First-principles data

With PBEsol, we obtain for Co1 Cr1 Fe1 Ga1 (F4̄3m) a magnetization M of 0.5 μB per atom. In the lab, it shows a saturation moment per atom of 0.5175 μB (cubic quaternary Heusler, LiMgPdSn type, 8 K, magnetisation isotherm).

With PBEsol, we obtain for a film, in (110) orientation, of Ta2 W1 (approximately 9 Å thick, {611} in cubic notation, with manganese replacing the outermost tungsten) a magnetization M of 0.3 μB per atom.

Calculations on Co2 Ge2 Ni1(112̄0) (P6̄m2) (slab thickness = 5.8 Å) with r²SCAN+rVV10 (remark: not the ground state) yield a magnetization M of 0.6 μB per atom.

Calculations on the (11-20) surface of CoPdNi4 (P3m1) (7.6 Å film) with HSEsol (remark: doubtful: the run may have ended in a false, metastable or unconverged electronic or spin state) yield a magnetization M of 1.0 μB per atom.

With HSE06, we obtain for Cr1 La1 S3(001) (Pnma) (slab thickness = 6.5 Å) a magnetization M of 0.6 μB per atom.

With r²SCAN+D3(BJ), we obtain for a sheet of Sr2FeO3Br (P4/nmm) (2 layers) a magnetization M of 0.7 μB per atom.

With HSE03, we obtain for B4 Co1 Ni8 Pd2 Pt1 (Cm) a magnetization M of 0.2 μB per atom.

With PBEsol, we obtain for B1 Co6 Ti2(111) (Fm3̄m) (slab thickness = 8.4 Å) a magnetization M of 0.4 μB per atom.

Calculations on Co1 Hf1 Mn1 Nb1(110) (F4̄3m) (slab thickness = 4.3 Å) with PBEsol+SOC yield a magnetization M of 0.5 μB per atom.

With HSE06, we obtain for hexagonal uranium(V,VI) oxide(101̄0) (slab thickness = 11.7 Å) a magnetization M of 0.2 μB per atom.

Calculations on the (010) surface of Na2Li2NpO5 (Cm) (6.7 Å film) with HSE06 yield a magnetization M of 0.1 μB per atom.

Calculations on Fe1 Ga1 Ge1 Mn5 (Amm2) with HSEsol yield a magnetization M of 2.5 μB per atom.